Computed values

B19 TiPd in Pmma; r2SCAN; ΔE$_f$: -0.55 eV atom⁻¹
monoclinic HgZnBa$_2$O$_4$ in P2/m, 1 + 1 superlattice; r2SCAN; average distance from Zn to its 2 nearest neighbors: 1.764 Å
tetragonal CoLaGe$_3$ in I4mm; PBEsol; computed energy gap: 0.00 eV [expt.: band gap 0 eV (a metal, no gap)]
tetragonal PbSnTe$_2$ in P4/mmm, 1 + 1 superlattice; r2SCAN; computed energy gap: 0.22 eV
tetragonal ZnRuY$_2$B in P4/mmm; MACE-MPA-0 (machine-learned potential); elastic stiffness c44: 13.81 GPa; highest zone-center phonon frequency of the computed cell: 552.1 1/cm; VRH Poisson's ratio: 0.328; polycrystalline P-wave velocity: 4.517 km s⁻¹; S-wave velocity of the polycrystalline material: 2.285 km s⁻¹; Debye characteristic temperature from elastic data: 278.9 K
hexagonal GaPdZr in P6$_3$/mmc; r2SCAN; density of states within about 0.4 eV of the Fermi energy: 0.532 states/eV per atom; shear modulus (VRH average): 50.98 GPa; Hill-averaged Young's modulus: 136.3 GPa; elastic stiffness c11: 260.1 GPa; elastic stiffness c12: 106.1 GPa; elastic stiffness c13: 103.8 GPa
monoclinic PbSnTh$_2$S$_6$ in Pm, 1 + 1 superlattice; HSE06; ΔE$_f$: -1.48 eV atom⁻¹
trigonal Hf$_6$CN in P312; PBEsol; density of states within about 0.4 eV of the Fermi energy: 0.698 states/eV per atom